Simulation summary

Calculations on rhombohedral In5PAs2Sb2 [R3m] (biaxially strained by +1.5% in the (0001) plane) with PET-OMat-S (machine-learned potential) yield an energy relative to the unstrained cell of 3.733 meV/atom and a mean in-plane stress, positive in tension of 1.268 GPa.

With HSE06@PBE, we obtain for tetragonal BaSrZr2O6 [P4/mmm] a theoretical band gap of 5.1 eV.

With DFT-LDA, we obtain for Sn2SSe [P21/m] a theoretical band gap of 0.6 eV.

Calculations on trigonal ordered Sn0.25Ge0.75 [P3m1] (+1% [0001] uniaxial strain) with DFT-LDA yield a density of states within about 0.2 eV of the Fermi level of 0.186 states/eV per atom, an energy relative to the unstrained cell of 0.840 meV/atom and a uniaxial stress, positive in tension of 1.097 GPa.

With SCAN, we obtain for tetragonal Sr2ZrSnO6 [P4/mmm] (remark: doubtful: it includes the strain energy of another functional's geometry) an energy of formation of -3.1 eV/atom.

Calculations on ScAlO3 [R-3] with r2SCAN meta-GGA yield an energy of formation of -3.5 eV/atom.

With PBEsol+D3(BJ), we obtain for diaspore (HAlO2) [Pnma] an energy of formation of -2.4 eV/atom. Experiment gives HAlO2 (Pnma) a formation enthalpy of -2000 kJ/mol for Al2O3(H2O), or -2.591 eV/atom (diaspore, 298 K).

With r2SCAN+rVV10, we obtain for W2MoGe2Si4 [Cm] (remark: doubtful: it includes the strain energy of another functional's geometry) an energy of formation of -0.2 eV/atom.

Calculations on W3MoS5Se3 [Pm] with MACE-MPA-0 (machine-learned potential) (remark: doubtful: it includes the strain energy of another functional's geometry) yield an energy of formation of -0.7 eV/atom.

Calculations on TiWCu2 [Pmm2] with DFT (PBE) yield a volume of 14 Å³/atom.

With MACE-MPA-0 (machine-learned potential), we obtain for orthorhombic FeCoPtNi [Pmmm] (+0.75% [010] uniaxial strain) a volume of 13 Å³/atom.

With HSE06@PBE, we obtain for monoclinic Ge2SiN4 [Cc] (+2.4% shear deformation between [100] and [010]) a theoretical band gap of 3.7 eV.

With PW91, we obtain for MoCo2Al [P4/mmm] an energy of formation of -0.2 eV/atom.

With MACE-MPA-0 (machine-learned potential), we obtain for rhombohedral Fe4CoMn2Ni [R3m] an energy of formation of 0.1 eV/atom.

Calculations on orthorhombic GdScO3 [Pnma] (+1.6% [010] uniaxial strain) with DFT (PBEsol) yield a mean electron mass of 3.62 m_e.

Calculations on spinel Mn2TiO4 [Fd-3m] with PET-OMat-S (machine-learned potential) (remark: not the ground state) yield a volume of 12 Å³/atom. Experiment gives it a volume of 11.67 Å³/atom (diffraction).

Calculations on monoclinic Ni2InSb [P2_1] with DFT (PBEsol) yield an energy of formation of -0.1 eV/atom.

With r2SCAN meta-GGA, we obtain for MoO2Br2 [Cc] (+1.5% shear strain between [001] and [010]) a mean electron mass of 0.98 m_e.

Calculations on ZrMoSe2Te2 [Cm] (-1% uniaxial strain along [001]) with PBE+D3(BJ) yield a volume of 24 Å³/atom.

Calculations on rutile-type CoF2 (biaxially strained by -3% in the (001) plane) with DFT (PBE) yield a largest spin moment on one atom of 2.627 μB. Measurements on unstrained CoF2 (rutile, P42/mnm) find an ordered moment of 2.57 μB (powder, for Co, neutron diffraction).

Calculations on orthorhombic SiC3 [Imm2] with DFT (PBEsol) yield a lattice constant a of 2.779 Å, a lattice constant b of 9.424 Å, a lattice constant c of 4.920 Å, a density of 3.306 g/cm³, a mean distance to the nearest neighbour of 1.624 Å and a shortest distance from Si to its first shell of neighbours of 1.832 Å.

Calculations on In5ScN6 [R3] (on the lattice of In5AlN6) with DFT (PBEsol) yield a hole mass (harmonic mean over directions) of 0.349 m_e.

Calculations on a two-dimensional crystal of MgCaCl4 with PW91 yield a theoretical band gap of 5.5 eV.

With TPSS, we obtain for delta-TaN [Fm-3m] an energy of formation of -0.9 eV/atom. In the lab, TaN (phase not stated) shows a formation enthalpy of -58.2 kcal/mol (298 K).

Calculations on hexagonal ordered Zr0.5Ti0.5N [P-6m2] with revPBE (remark: doubtful) yield a mean Fermi velocity of 4.249 10⁵ m/s.

With DFT (PBEsol), we obtain for tetragonal Sr2TiN2I2 [I4/mmm] (at a pressure of 10 GPa) a theoretical smallest direct gap of 0.438 eV.

With DFT (PBE), we obtain for monoclinic Mg4SSeTe2 [Pm] (at a pressure of 1.5 GPa) a lattice constant a of 6.011 Å, a lattice constant b of 4.314 Å, a lattice constant c of 8.710 Å, a density of 3.407 g/cm³, a mean distance to the nearest neighbour of 2.562 Å and a mean distance from the Mg site to its 4 nearest neighbours of 2.645 Å.

With rev-vdW-DF2, we obtain for rhombohedral GaAlNSb [R3m] an energy of formation of -0.2 eV/atom.

With DFT (PBEsol), we obtain for FeCl3 [Pm-3m] (at 8 GPa) a net moment of 0.0 μB/atom.

Calculations on tetragonal Sr2MgWO6 with DFT (PBEsol) yield a mean electron mass of 1.16 m_e.

Calculations on orthorhombic Ba2FeNbO6 [Amm2] (treated as non-magnetic) with DFT (PBE) yield a volume of 13 Å³/atom.

Calculations on orthorhombic ReMo3S8 [Imm2] with optB88-vdW yield a density of states within about 0.4 eV of the Fermi level of 0.258 states/eV per atom.